{"compound": "Ag5 Zr1", "space_group": "Cmmm, no. 65", "method": "r²SCAN", "remark": "without LO-TO splitting", "highest zone-center phonon [cm⁻¹]": 167}
{"compound": "Cd1 Hg5 S2 Se4", "space_group": "P1, no. 1", "system": "biaxially strained by +1% in the (001) plane, cell otherwise fixed", "method": "Stillinger-Weber (force field)", "remark": "without LO-TO splitting", "highest zone-center phonon [cm⁻¹]": 338}
{"compound": "Cd3HgSeTe3", "space_group": "R3m", "method": "r²SCAN", "remark": "without LO-TO splitting", "highest zone-center phonon [cm⁻¹]": 166}
{"compound": "hafnium(IV) silicate (HfSiO4)", "space_group": "P6_3mc, no. 186", "experiment": "HfSiO4 (I41/amd): highest zone-centre phonon = 1022 cm⁻¹ (powder, Raman spectroscopy)", "method": "MACE-MPA-0 (machine-learned potential)", "remark": "without LO-TO splitting", "highest zone-center phonon [cm⁻¹]": 1016}
{"compound": "Ba1 Mg2 N2", "space_group": "P-3m1, no. 164", "system": "at 9 gigapascals", "method": "PBEsol", "remark": "without LO-TO splitting", "highest zone-center phonon [cm⁻¹]": 516}
{"compound": "Nb1 S2 Se2 Sn1", "space_group": "P-3m1, no. 164", "method": "HSE06+D3(BJ)", "remark": "without LO-TO splitting", "highest zone-center phonon [cm⁻¹]": 383}
{"compound": "LuSH", "space_group": "P63/mmc", "method": "PBEsol", "remark": "without LO-TO splitting", "highest zone-center phonon [cm⁻¹]": 1291}
{"compound": "Ge1 Si4 Sn1", "space_group": "P3m1, no. 156", "system": "[0001] axis strained uniaxially by -1.6%", "method": "r²SCAN", "remark": "without LO-TO splitting", "highest zone-center phonon [cm⁻¹]": 502}
{"compound": "In3PAsSb", "space_group": "Cm", "method": "r²SCAN", "remark": "without LO-TO splitting", "highest zone-center phonon [cm⁻¹]": 306}
{"compound": "Au5Ag", "space_group": "P-62m", "method": "EAM (force field)", "remark": "without LO-TO splitting", "highest zone-center phonon [cm⁻¹]": 139}
{"compound": "Cl2 Cs2 I2 Sn1", "space_group": "I4/mmm, no. 139", "system": "biaxially strained by +1.6% in the (100) plane, cell otherwise fixed", "method": "PET-OMAD-S+D3(BJ) (machine-learned potential)", "remark": "without LO-TO splitting", "highest zone-center phonon [cm⁻¹]": 111}
{"compound": "Cu1 Rh2 Ru1 Ta8", "space_group": "I4/mmm, no. 139", "method": "r²SCAN", "remark": "without LO-TO splitting", "highest zone-center phonon [cm⁻¹]": 197}
{"compound": "A-type yttrium(III) oxide", "space_group": "P-3m1, no. 164", "experiment": "Y2O3 (Ia-3): highest zone-centre phonon = 592 cm⁻¹ (powder, Raman)", "method": "r²SCAN", "remark": "without LO-TO splitting", "highest zone-center phonon [cm⁻¹]": 503}
{"compound": "As1 Fr1 Na2 Te4", "space_group": "I-42m, no. 121", "method": "r²SCAN+D3(BJ)", "remark": "without LO-TO splitting", "highest zone-center phonon [cm⁻¹]": 233}
{"compound": "pyrite-type ruthenium(IV) sulfide", "space_group": "Pa-3, no. 205", "system": "at 3 gigapascals", "method": "PET-OMAD-S (machine-learned potential)", "remark": "without LO-TO splitting", "highest zone-center phonon [cm⁻¹]": 432}
{"compound": "chromic chloride (CrCl3)", "space_group": "R-3c, no. 167", "system": "same cell size and shape as MoCl3", "method": "HSE06", "remark": "without LO-TO splitting", "highest zone-center phonon [cm⁻¹]": 315}
{"compound": "Be1 Te3 Zn2", "space_group": "P3m1, no. 156", "system": "at 1 gigapascals", "method": "PET-MAD-S 1.6+D3(BJ) (machine-learned potential)", "remark": "without LO-TO splitting", "highest zone-center phonon [cm⁻¹]": 472}
{"compound": "Nb4Rh4Sn3Sb", "space_group": "P-43m", "system": "+0.5% biaxial strain in the (111) plane", "method": "PBEsol", "remark": "without LO-TO splitting", "highest zone-center phonon [cm⁻¹]": 225}
{"compound": "wurtzite-derived Mg2PN3", "system": "ε_biax = +2% in the (100) plane", "method": "r²SCAN", "remark": "without LO-TO splitting", "highest zone-center phonon [cm⁻¹]": 989}
{"compound": "Ti2Ta5Mo", "space_group": "I4/mmm", "method": "HSE06", "remark": "without LO-TO splitting", "highest zone-center phonon [cm⁻¹]": 243}
{"compound": "Ag1 As1 S4 Zn1", "space_group": "I-4, no. 82", "method": "SevenNet-l3i5 (machine-learned potential)", "remark": "without LO-TO splitting", "highest zone-center phonon [cm⁻¹]": 363}
{"compound": "cubic BaNbO3", "system": "at 15 gigapascals", "method": "r²SCAN", "remark": "without LO-TO splitting", "highest zone-center phonon [cm⁻¹]": 626}
{"compound": "Mo2AlC", "space_group": "P63/mmc", "system": "on the lattice of Ta2AlC", "method": "r²SCAN", "remark": "without LO-TO splitting", "highest zone-center phonon [cm⁻¹]": 592}
{"compound": "MgZnPb2Br8", "space_group": "C2/m", "system": "-3% uniaxial strain along [010]", "method": "PET-MAD-S 1.6+D3(BJ) (machine-learned potential)", "remark": "without LO-TO splitting", "highest zone-center phonon [cm⁻¹]": 241}